Computed values

hexagonal manganese cobalt iridium boride (Mn2Co8Ir10B) (P63/mmc); r²SCAN (remark: the magnetic order is undecided); magnetization M 0.00 μ_B/atom
orthorhombic Be7P3ON9 (Pmc21); r2SCAN+rVV10; modulus of rigidity 192 GPa; Young's modulus E 453 GPa
beta-TeO3 (10-10) surface; r²SCAN; γ_surf 1.43 J/m²
W2Co3Si (P63/mmc); GGA-PBEsol; ρ 13.49 g/cm³; signed distance to the hull of all other phases (positive above) 13 meV per atom; density of states at the Fermi level 1.19 per eV per atom
monoclinic ordered SrSn0.5Si0.5N2 (P21), Na(Sr); the study of a defect (r2SCAN, against HSE06's band edges, with one trapped carrier's self-interaction removed); defect formation energy (DFE) with EF at the center of the band gap, under defect-favoring growth conditions 0.45 eV
tetragonal SrAgSn3 intermetallic (I4mm); r²SCAN; E_f -0.33 eV atom⁻¹
trigonal bismuth sulfide (Bi2S) (P-3m1); r²SCAN; cell volume per atom 31.4 Å³/atom
perovskite ScYO3; TASK; theoretical energy difference ΔEg between the smallest direct and fundamental band gaps in TASK 0.00 eV
rhombohedral HfMnCu6Sb6F42 (R-3); r²SCAN; maximum local magnetic moment 4.21 Bohr magnetons; saturation magnetisation μ_0M_s 0.00 T; energy by which FM order is favored over the best competing order -1 meV per magnetic atom
orthorhombic WBiSbO6 (Pca21); r²SCAN; ρ 8.11 g/cm³; signed distance to the hull of all other phases (positive above) 12 meV per atom; cohesive energy Ec 5.14 eV atom⁻¹
tetragonal manganese titanium nitride (Mn4TiN5) (I4/mmm); r²SCAN; cell volume per atom 9.3 Å³/atom
Sr3PbGa2Ta2O12 (R-3); HSE; theoretical band gap 5.42 eV
MnPtI4 (P42/mcm); r2SCAN+U+rVV10 (remark: the magnetic order is undecided); magnetization M 0.00 μ_B/atom
tetragonal CrO5P (P4/n); SCAN (remark: the magnetic order is undecided); magnetization M 0.14 μ_B/atom
orthorhombic platinum copper silicide (Pt2CuSi) (Pnma), (011)-oriented surface, slab: large; r²SCAN; DFT-r2SCAN H2O adsorption energy -0.45 eV; DFT-r2SCAN NH3 adsorption energy -0.86 eV; r2SCAN adsorption energy difference (H2O minus NH3) 0.41 eV
triclinic calcium magnesium molybdenum oxide (Ca2MgMoO6) (P-1); r²SCAN; cell volume per atom 12.7 Å³/atom
monoclinic HfAg2I2Cl4 (P2/c), S(Cl); the study of a defect (r2SCAN+rVV10, against HSE06's band edges); defect formation energy (DFE) with EF at the center of the band gap, under defect-favoring growth conditions -0.27 eV
tetragonal Zn2BPN4 (I-4); DD-r2SCANH with spin-orbit coupling; DD-r²SCANH Eg(min. direct) − Eg(fundamental) 0.36 eV
monoclinic nickel palladium silicide (Ni3Pd2Si5) (P21/c); r²SCAN; modulus of rigidity 59 GPa; Young's modulus E 158 GPa
tetragonal calcium lanthanum aluminum oxide (CaLaAlO4) (I4mm), (001)-oriented surface; r²SCAN (remark: may be polar); γ_surf 1.26 J/m²
monoclinic platinum gallium silicide (Pt2GaSi) (P21/m), (11-1)-oriented surface; r²SCAN; γ_surf 1.48 J/m²
9R-RuBaO3; r²SCAN; elongation ratio of the Wulff shape 1.28; equilibrium morphology flatness 1; area fraction of the dominant facet family in the Wulff shape 50 %; mean surface energy of the equilibrium morphology 0.94 J/m²; formation energy ΔEf for a 5 nm crystallite -1.937 eV atom⁻¹; equilibrium morphology sphericity 0.91
cubic cobalt aluminum silicide (Co4AlSi3) (Im-3m); r²SCAN; E_f -0.45 eV atom⁻¹
SrB2O4 (P21/c); HSE; theoretical band gap 8.03 eV
KNbO3 (P4mm); HSE; E_f -2.59 eV atom⁻¹; vs experimental value: KNbO3 (orthorhombic perovskite, Amm2): formation enthalpy = -1336 kJ/mol (powder, 298 K, oxide melt solution calorimetry with thermochemical cycle)
monoclinic promethium molybdenum oxide (Pm2Mo3O12) (C2/c); HSE; cell volume per atom 14.5 Å³/atom
orthorhombic BeAu2O4HF (Cmcm); r2SCAN+rVV10; cell volume per atom 12.2 Å³/atom
orthorhombic samarium gold silicide (SmAu4Si2) (Cmmm); r²SCAN; ρ 12.78 g/cm³; signed distance to the hull of all other phases (positive above) -22 meV per atom; density of states at the Fermi level 0.29 per eV per atom
rhombohedral strontium tin arsenide (SrSn2As2) (R-3m); rev-vdW-DF2; magnetization M 0.00 μ_B/atom
monoclinic ordered Hf0.5Ti0.5O2 (11-1) surface (P2/c); r²SCAN; r2SCAN energy change on adsorption of H2 without dissociation -0.21 eV
tetragonal ordered LiGa0.5Al0.5Si2As4 (P-4); r²SCAN; ρ 3.95 g/cm³; signed distance to the hull of all other phases (positive above) 17 meV per atom; cohesive energy Ec 3.54 eV atom⁻¹
rhombohedral barium scandium oxide (Ba3Sc4O9) (R-3), (02-27)-oriented surface; r2SCAN+rVV10 (remark: perhaps lowered by a distortion); γ_surf 1.26 J/m²